* HfPtTe₄ (P2/m), fixed TiPtTe₄ cell: r2SCAN+D3(BJ) average nearest-neighbor distance 2.745 Å, Hf-site bond length averaged over the 6 nearest neighbours 2.849 Å
* LiPtSn (F4̄3m): r2SCAN+rVV10 E_f -0.59 eV atom⁻¹
* alpha-niobium dioxide, P = 3 GPa: PBEsol V/N 11.5 A^3/atom [expt.: NbO2 (I41/a) at ambient pressure: volume 11.59 Å³/atom (diffraction)]
* K₂TaI₆ (Fm3̄m): SCAN density of states within about 0.2 eV of the Fermi energy 0.941 states/eV per atom
* chalcopyrite AgAlS2 (I-42d), +2% biaxial strain in the (100) plane: WC calculated band gap 1.75 eV [expt.: unstrained AgAlS2 (chalcopyrite, I-42d): band gap 3.13 eV]
* ordered InAl₀.₅Ga₀.₅Se₃ (P1), +0.75% [001] uniaxial strain: PBEsol calculated minimum direct band gap 0.928 eV
* CrSbS₄, ultrathin sheet: r2SCAN (remark: not the ground state) net magnetization 0.47 μB per atom
* Nb₈Au (I4/mmm): r2SCAN+D3(BJ)-ATM density of states within about 0.2 eV of the Fermi energy 0.844 states/eV per atom
* BeCd₂Te₃ (Cmc2₁): DD-r2SCANH calculated minimum direct band gap 2.518 eV, optical transition energy (median) 5.465 eV
* C₁₈H₁₀Cl₂O₂Se₂ (P2₁/c): rVV10 incompressibility 15 GPa
* RbBiV₂O₆ (I4̄2m): r2SCAN a-axis lattice constant 5.447 Å, cell parameter along the c axis 7.787 Å, D_calc 7.078 g/cm³, average nearest-neighbor distance 2.070 Å
* tantala (C2/m): DD-r2SCANH calculated minimum direct band gap 6.137 eV [expt.: Ta2O5 (Amm2): band gap 4.0 eV (powder, diffuse reflectance)]
* MgZnSi2O6 (P3m1), on the lattice of CdZnSi2O6: PBEsol threshold energy for strong absorption (10 per micrometer) 3.076 eV, R(589 nm) 14.93 %, RI at 589 nm 2.258, 589 nm extinction coefficient 0.057, RI at 193 nm 2.074, 193 nm extinction coefficient 0.539
* HgBe₃S₃Te (P3m1): r2SCAN harmonic mean of the directional hole effective masses 0.362 m_e
* RuNiPt₆ (I4/mmm): LDA density of states within about 0.2 eV of the Fermi energy 1.561 states/eV per atom
* ZrTaN₂ (Pmma): HSE06 (remark: without LO-TO splitting) highest Γ-point phonon frequency 675 1/cm
* CrFe₅Zn₂ (I4/mmm): PBEsol+SOC (remark: doubtful) density of states within about 0.2 eV of the Fermi energy 0.679 states/eV per atom, highest spin magnetic moment among all atomic sites 1.645 μ_B, max. abs. orbital moment on a single atom 0.043 μ_B
* InYSe2 (Cccm): r2SCAN density of states within about 0.2 eV of the Fermi energy 0.297 states/eV per atom
* ordered Mg₀.₂Cd₀.₄Zn₀.₄O (I4̄m2), +0.8% (001) biaxial strain: SCAN+rVV10 V/N 13.4 A^3/atom
* Sn3Pb3STe5 (Cm), -2.4% biaxial strain in the (001) plane: PBEsol strain-induced change in total energy 11.74 meV/atom, average in-plane stress (tensile positive) -2.631 GPa
* rocksalt germanium monoselenide (Fm3̄m): SCAN E_f -0.18 eV atom⁻¹ [expt.: GeSe (Pnma): formation enthalpy -50.3 kJ/mol (298.15 K)]
* gallium ferrite (P6₃/mmc), magnetic configuration: parallel: LDA+U V/N 10.1 A^3/atom
* Ca₂SnPbAsP (P4mm), +3% (001) biaxial strain: HSE06 density of states within about 0.2 eV of the Fermi energy 0.224 states/eV per atom, strain-induced change in total energy 17.07 meV/atom, average in-plane stress (tensile positive) 3.037 GPa
* CsRbNiBr₅ (Imm2): r2SCAN me* 2.21 m_e